Simulation summary

compound, symmetry, case, functional, remark, result, lab value
KZn2BO3F2, R32, -, DFT (PBEsol), -, C13 8.27 GPa; C33 7.30 GPa; C44 8.40 GPa; VRH Poisson's ratio 0.255; polycrystalline longitudinal sound velocity 3.581 km/s; transverse acoustic velocity vT in polycrystalline form 2.054 km/s, -
Mg3Cd2ZnTe6, P-4m2, +0.5% uniaxial strain along [001], hybrid DFT (HSE06), -, calculated band gap 2.33 eV, -
Ru3Ir2Si5, C2/m, -, DFT (PBEsol), -, atomic volume 12.7 Å3/atom, -
C5H12S4, I-4, -, v2-sregTM, doubtful, orientationally averaged effective hole mass (harmonic average) 3.304 mₑ, -
VSnSe3Te, Cm, -, rev-vdW-DF2, -, spin polarization near EF 23.01 %; max. atomic spin moment ms 0.790 μ_B, -
Pb2MgZnS4, Pmm2, -, DFT (LDA), -, calculated band gap 0.33 eV, -
NiCu, Pm-3m, -, HSEsol, -, net spin moment 0.29 μB/atom, -
NbPt3, Pm-3m, -, PBEsol+D3(BJ), -, bulk modulus 304 GPa, -
sodium bismuth disulfide (NaBiS2), Cmmm, -, DFT (PBEsol), -, configurational energy (I41/amd ordering taken as zero) -13.34 meV per atom, -
CaCd2O3, Cmmm, -, BEEF-vdW, doubtful: it includes the strain energy of another functional's geometry, heat of formation -1.43 eV/atom, -
TlCuO2, P6_3/mmc, "+3% biaxial strain in the (0001) plane, other dimensions held", hybrid DFT (HSE06), -, calculated band gap 0.00 eV, -
Te4As3PS2, Cm, -, r2SCAN+D3(BJ), doubtful: it includes the strain energy of another functional's geometry, heat of formation 0.02 eV/atom, -
Mg2Zn3Te2O3, P1, -, hybrid DFT (HSE06), -, calculated band gap 1.46 eV, -
Hf5AgIn4, P4/mmm, -, PET-OMat-S (machine-learned potential), without LO-TO splitting, top zone-centre optical mode 160 cm^-1, -
Sr2CoTaO6, Fm-3m, -, WC, doubtful: it includes the strain energy of another functional's geometry, heat of formation -2.72 eV/atom, -
Cs4ZnCdSb2H2, Pm, -, hybrid DFT (HSE06), -, "calculated direct gap Eg,dir 1.914 eV", -
Hf3TaS2Te5Se, Pm, -3% biaxial strain in the (010) plane, r2SCAN+D3(BJ), -, atomic volume 26.0 Å3/atom, -
LiCu3, Pm-3m, -, HSE12s, -, polycrystalline longitudinal sound velocity 4.215 km/s; transverse acoustic velocity vT in polycrystalline form 2.192 km/s; Debye characteristic temperature from elastic data 315.4 K, -
Al3Se2S, P3m1, on the lattice of Ga3Se2S, rev-vdW-DF2, -, G_VRH 21.49 GPa; Hill Young's modulus EH 53.62 GPa; C11 95.28 GPa; C12 25.37 GPa; C13 14.09 GPa, -
C5FeS5, C2/c, at 6 GPa, DFT (r2SCAN), -, orientationally averaged effective hole mass (harmonic average) 1.124 mₑ, -
Y2TaN3O, Immm, on the lattice of La2TaN3O, hybrid DFT (HSE06), -, calculated band gap 1.47 eV, -
ZrSn3S7Te, P3m1, +1.6% uniaxial strain along [1-100], r2SCAN+rVV10, -, a-axis lattice constant 3.752 angstrom; unit cell dimension c 24.23 angstrom; density 4.540 g/cm^3; mean nearest-neighbour (NN) spacing 2.607 angstrom; shortest bond length from Sn to its first coordination sphere 2.580 angstrom; maximum first-shell bond length around tin 2.619 angstrom, -
Fe4Ir8In3Ga, Pm-3m, -, r2SCAN-L, -, net spin moment 1.08 μB/atom, -
Zr4RuAu, P4/mmm, -, DFT (LDA), doubtful: it includes the strain energy of another functional's geometry, heat of formation -0.41 eV/atom, -
C7H5As, Pc, -, HSE06+D3, -, calculated band gap 3.26 eV, -
ordered Ga0.5In0.5As, Pmc2_1, -, GW (G0W0@r2SCAN), -, "calculated direct gap Eg,dir 0.705 eV", "Ga0.5In0.5As (alloy, F-43m): band gap = 0.72 eV (polycrystal, 300 K, direct, n = 5e16 to 2.5e18 cm-3, photoconductivity)"
InSe, C2/m, -1.5% biaxial strain in the (100) plane, optPBE-vdW, -, orientationally averaged effective hole mass (harmonic average) 0.295 mₑ; strain energy 1.875 meV per atom; mean in-plane stress σ∥ (positive = tensile) -0.688 GPa, "unstrained InSe (gamma-rhombohedral, R3m): hole mass = 0.17 m_e (along c, quoted measured value from earlier work)"
C7H7N5O2S, P-1, at 1.5 GPa, r2SCAN+D3(BJ), -, atomic volume 9.5 Å3/atom, "C7H7N5O2S (P-1) at ambient pressure: volume = 10.99 Å³/atom (296 K, diffraction)"
CoPS, Pmn21, -, PBE0, doubtful: it includes the strain energy of another functional's geometry, total energy with respect to the Pca21 structure 6.41 meV per atom, -
elemental bromine (Br), Cmce, at 1 GPa, r2SCAN+rVV10, doubtful, orientationally averaged effective hole mass (harmonic average) 2.517 mₑ, -
SrCaCo8Sn4, I422, -, SevenNet-0 (machine-learned potential), -, heat of formation -0.12 eV/atom, -
Ti2Cu3, P4/nmm, -, DFT (PBEsol), -, net spin moment 0.06 μB/atom, -